Calculated properties

crystal & space group & case & observed & theory & remark & result \\
\hline
Ba2FeF6 & Cmce & - & Ba2FeF6 (I4/mmm): ordered moment 3.46 μB (for Fe, 4.2 K) & DFT-r2SCAN & - & largest local magnetic moment (spin contribution) 3.670 Bohr magnetons \\
PtAsCu6 & Fm-3m, No. 225 & - & - & DFT-r2SCAN & - & electronic density of states at the Fermi level N(EF) 0.347 states/eV per atom; shear modulus (VRH average) 47.57 GPa; VRH-averaged elastic modulus E 130.0 GPa; elastic modulus C11 201.7 GPa; elastic modulus C12 142.3 GPa; elastic modulus C44 65.23 GPa \\
spinel iron chromium sulfide & - & - & saturation moment per atom 0.227 μB (spinel) & vdW-DF-cx & - & magnetic moment 0.29 μB/atom \\
Ca2ZrTiO6 & P4mm & - & - & SevenNet-l3i5 (machine-learned potential) & doubtful: it relaxed to a cell whose proportions differ from the given one's by over 8% & mean atomic volume 13.9 A^3/atom \\
ScInSi2O7 & C2/c & - & - & DFT-PBEsol & - & direction-averaged hole mass mh (harmonic mean) 2.622 m₀; ΔE vs. C2 order 0.716 meV per atom \\
indium monotelluride & R3m, No. 160 & - & InTe (Fm-3m): volume 29.22 Å³/atom (diffraction) & MACE-MPA-0+D3(BJ) (machine-learned potential) & - & mean atomic volume 35.2 A^3/atom \\
KCo2Mg9 & P6/mmm, No. 191 & - & - & MACE-MPA-0 (machine-learned potential) & - & shear modulus (VRH average) 12.25 GPa; VRH-averaged elastic modulus E 31.47 GPa; elastic modulus C11 47.56 GPa; elastic modulus C12 14.42 GPa; elastic modulus C13 23.40 GPa; elastic modulus C33 22.20 GPa \\
TaRu3 & Pm-3m, No. 221 & - & - & DFT-r2SCAN & - & a 3.877 Å; crystal density 13.79 g/cm^3; mean nearest-neighbour (NN) spacing 2.742 Å; minimum first-shell distance around Ru 2.742 Å; distance from ruthenium to the furthest atom in its first coordination sphere 2.742 Å \\
Pb4TeSe3 & Pm-3m, No. 221 & -1.2% [111] uniaxial strain & - & DFT-PBEsol & - & lowest zone-center optical phonon frequency (negative if imaginary) 10.97 cm^-1 \\
AgAl3 & Cmmm, No. 65 & - & - & DFT-PBE & - & mean atomic volume 16.8 A^3/atom \\
MgLu2O4 & I4/mmm & at 4.5 GPa & - & AM05 & - & calculated lowest direct bandgap 3.650 eV \\
KY2CuS4 & Cmcm, No. 63 & - & - & DFT-PBEsol & - & direction-averaged hole mass mh (harmonic mean) 0.639 m₀ \\
NaSr2NbS6 & Fm-3m & - & - & DFT-PBEsol & - & crystal density 3.428 g/cm^3; mean nearest-neighbour (NN) spacing 2.612 Å; a 9.785 Å; mean bond length between the Nb site and its 6 nearest neighbours 2.385 Å \\
Ba2SnTiO6 & Fm-3m, No. 225 & - & - & PBE0 & - & calculated band gap 4.98 eV \\
ZnMnTe2 & Pmmm, No. 47 & under biaxial strain of +0.75% in the (010) plane & - & DFT (LDA) & - & mean atomic volume 21.8 A^3/atom \\
NbMo3S8 & P-6m2, No. 187 & - & - & rev-vdW-DF2 & - & mean atomic volume 18.2 A^3/atom \\
GaAl3N4 & Cm, No. 8 & - & - & PET-MAD-S 1.6 (machine-learned potential) & - & energy per atom referenced to the Pm-ordered phase with 33% unlike pairs -0.570 meV per atom \\
SbGaN2 & P3m1, No. 156 & - & - & DFT-PBE & - & calculated lowest direct bandgap 0.693 eV \\
Mg3ZnO4 & Pm-3m & - & - & DFT-r2SCAN & doubtful: it includes the strain energy of another functional's geometry & ΔE relative to Cmmm -1.48 meV per atom \\
GaB5N3P3 & Amm2 & - & - & PBE+D3(BJ) & - & mean atomic volume 12.8 A^3/atom \\
Nb3Sb & Pm-3n & -1.6% uniaxial strain along [001] & - & PET-OMat-S (machine-learned potential) & - & elastic strain energy 2.436 meV per atom; σ_uniaxial (tensile > 0) -2.773 GPa \\
Na2Cd3Te4 & P-43m, No. 215 & - & - & DFT-PBEsol & - & mean atomic volume 33.5 A^3/atom \\
titanium diselenide & Pca2_1, No. 29 & at 2 GPa & TiSe2 (P-3m1) at ambient pressure: band gap 0.07 eV & HSEsol & - & calculated band gap 0.68 eV \\
Tl3SbCl6 & Fm-3m, No. 225 & - & - & WC & - & calculated lowest direct bandgap 1.412 eV \\
NbMoS3Se & P3m1 & - & - & GFN1-xTB (tight binding) & without LO-TO splitting & maximum zone-center phonon frequency (no LO-TO splitting) 389 cm^-1 \\
SnSi3O8 & P2/m, No. 10 & under biaxial strain of +0.8% in the (001) plane & - & DFT-PBEsol & - & average electron effective mass 0.39 m₀ \\
Co4GeSi & P-6m2, No. 187 & - & - & DFT-PBEsol & - & ΔHf -0.31 eV per atom \\
VReSTe3 & P3m1 & at 3 GPa & - & r2SCAN+D3(BJ) & - & electronic density of states near the Fermi level (within about 0.2 eV) 0.896 states/eV per atom \\
Pb2RuTaO6 & P4/mmm, No. 123 & +2% [001] uniaxial strain & - & DFT-PBEsol & - & average lateral strain -0.394 % \\
TiFeO4 & C222, No. 21 & +1.5% [110] uniaxial strain & - & DFT-PBE & - & electronic density of states near the Fermi level (within about 0.4 eV) 0.408 states/eV per atom; largest local magnetic moment (spin contribution) 2.063 Bohr magnetons \\
RbAgO & I4/mmm, No. 139 & under biaxial strain of -1.5% in the (001) plane & - & revPBE+D3(BJ) & - & calculated lowest direct bandgap 1.681 eV \\
Cr6CoCu & P-6m2, No. 187 & using the V6CoCu cell parameters & - & DFT-PBE & - & magnetic moment 0.28 μB/atom \\